Simulation summary

tetragonal Ta$_2$V$_2$GeSi in P4mm, no. 99, Nb$_{Ta}$ (next to 4 Ge and 1 Si), 1 out of 8 by DFT-r2SCAN => density of states within about 0.4 eV of the Fermi energy 0.522 states/eV per atom
rhombohedral CsIBr$_2$ in R-3m, no. 166 by r²SCAN+SOC => calculated band gap 2.13 eV
Ga4Se3S in Pmn21, neutral Ga vacancy (site 4 of 4), 32-atom cell, from the pure elements by r²SCAN+D3(BJ) => E$_{form}$ 2.92 eV
monoclinic Ga$_2$Al$_4$P$_5$Se in Cm, no. 8, closely spaced impurity pair by r²SCAN-L (remark: doubtful: it includes the strain energy of another functional's geometry) => E(pair) − E(isolated defects) 0.162 eV
tetragonal OsAl$_2$ (101) in I4/mmm, no. 139, 8.9 Å thick film by DFT-HSE06 => WF 4.36 eV
rhombohedral Ca$_4$HfNb$_3$N$_8$ in R-3m, no. 166, C$_{i}$[0], 32-site supercell by r²SCAN+SOC => density of states within about 0.4 eV of the Fermi energy 0.219 states/eV per atom
trigonal Hf$_2$Nb$_4$CN$_5$ in P3m1, no. 156, V$_{Hf}$[0] (next to 3 C and 3 N), 48-site supercell by DFT-r2SCAN => average outward breathing displacement of the defect's nearest neighbours 0.059 angstrom, displacement d$_{max}$ of the most displaced host atom 0.081 angstrom
hexagonal V$_5$P$_3$N in P6$_3$/mcm, no. 193, O$_{i}$[0], 36-site supercell by r²SCAN+rVV10 => density of states within about 0.4 eV of the Fermi energy 0.771 states/eV per atom
Fe11Si5 in Pm-3m, Ge substituting for Si (site 2 of 3), 1 in 10 by optB86b-vdW => density of states within about 0.4 eV of the Fermi energy 0.788 states/eV per atom, net spin magnetisation per cell 24.08 μ_B, maximum atom-resolved spin moment 2.540 μ_B
tetragonal Ba$_2$Au$_4$Ga$_3$Sn in P-4m2, no. 115, V$_{Ba}$[0], 30-atom supercell, elemental reference states by DFT-HSE06 (remark: doubtful: it includes the strain energy of another functional's geometry) => E$_{form}$ 3.22 eV
hexagonal SnZnSeTe in P6$_3$mc, no. 186, 2D slab, 1-layer by DFT (LDA) (remark: doubtful) => ionization potential 6.28 eV
trigonal GeBi$_4$Se$_7$ in P-3m1, no. 164, Sn$_{Bi}$ (site 2 of 2), 1 out of 12 by Hartree-Fock => net spin magnetisation per cell 1 μ_B, maximum atom-resolved spin moment 0.323 μ_B
tetragonal GeSiC (110) in I4$_1$md, no. 109, 14.2 Å thick film by DFT-r2SCAN => ionization potential 5.21 eV
trigonal KLiMnCl$_6$ in P312, no. 149 by HSE12s => maximum atom-resolved spin moment 3.554 μ_B
monoclinic Sr$_2$MgPt$_2$Sn$_3$ (010) in Cm, no. 8, 6.6 Å thick film by DFT-r2SCAN => density of states within about 0.2 eV of the Fermi energy 0.407 states/eV per atom
monoclinic K$_2$AgVS$_4$ in C2/c, no. 15, neutral vanadium on the Ag site, 32-atom supercell, elemental reference states by DFT (LDA) (remark: doubtful: it includes the strain energy of another functional's geometry) => E$_{form}$ -1.27 eV
hexagonal MgCo$_6$P$_4$ in P-6m2, no. 187, Te$_{P}$ (9-fold site), 1 out of 12 by r²SCAN+SOC (remark: doubtful: it includes the strain energy of another functional's geometry) => ΔE$_{sub}$ 3.75 eV
rhombohedral MnFe$_4$Co$_2$ in R3m, no. 160 by DFT-r2SCAN => E$_f$ 0.09 eV atom⁻¹
orthorhombic NbWMo$_2$ (100) in Immm, no. 71, 11.1 Å thick film by MS-B86bl => density of states within about 0.2 eV of the Fermi energy 0.858 states/eV per atom
orthorhombic Mo$_2$Ir$_3$B$_5$ in Imm2, no. 44, V$_{B}$[0] (site 1 of 3), 50-atom supercell, elemental reference states by DFT-PBEsol => E$_{form}$ 1.58 eV
monazite-type LaVO$_4$, Gd$_{V}$, 1 out of 4 by DFT-PBEsol => calculated largest E$_g$ near the Fermi energy 1.633 eV, calculated occupied-unoccupied gap 0.531 eV; vs expt.: undoped LaVO4 (monoclinic monazite, P21/c): band gap 3.4 eV (powder, 300 K, diffuse reflectance)
BaCaC2O6 in P21/m, (010) surface, 5.2 Å film by HISS => ionization potential 7.94 eV
orthorhombic KInS$_2$ in Pna2$_1$, no. 33 by HSEsol => calculated band gap 3.02 eV
tetragonal HgI$_2$ in I4$_1$/amd, no. 141 by DFT (LDA) => harmonic average of the effective mass of holes over crystal directions 0.570 m_e; vs expt.: HgI2 (phase not stated): hole mass 1.03 m_e (single crystal, in the basal plane, 1.2 K, cyclotron resonance)
tetragonal Ba$_2$CuSi$_2$O$_7$ in P-42$_1$m, no. 113, S$_{O}$ (site 1 of 3), 1 out of 28 by DFT-PBEsol => net spin magnetisation per cell 4 μ_B, maximum atom-resolved spin moment 0.606 μ_B
DyAu2In(110) surface in Fm-3m, 4.9 Å thick by DFT-r2SCAN => net magnetic moment μ 1.17 μB per atom
Fe5Pt2Pd2Ni in P4mm, (110) surface, 5.6 Å film by DFT-r2SCAN => E$_{surf}$ 2.12 J/m²
MgIn2S2Te2 in C2 by DFT-PBEsol => E$_f$ -0.60 eV atom⁻¹
tetragonal Cu$_4$Ni in I4/m, no. 87 by PET-OMat-S (machine-learned potential) => Hill-averaged shear modulus G$_H$ 58.10 GPa, isotropic Young's modulus in the Voigt–Reuss–Hill (VRH) scheme 155.1 GPa, elastic modulus C$_{11}$ 219.3 GPa, elastic modulus C$_{12}$ 115.5 GPa, elastic modulus C$_{13}$ 134.8 GPa, elastic modulus C$_{33}$ 199.1 GPa
triclinic TiNb$_4$TaC$_6$ in P1, no. 1, S$_{C}$ (next to 3 Nb, 1 Ta and 2 Ti), 1 out of 18 by optB88-vdW => density of states within about 0.4 eV of the Fermi energy 0.344 states/eV per atom
tetragonal Mg$_2$Sc$_2$Au$_3$Zn in P-4m2, no. 115 by BEEF-vdW => density of states within about 0.4 eV of the Fermi energy 0.520 states/eV per atom
rhombohedral Mg$_2$Cd$_3$SSe$_4$ in R3m, no. 160 by LAK => effective mass of electrons 0.18 m_e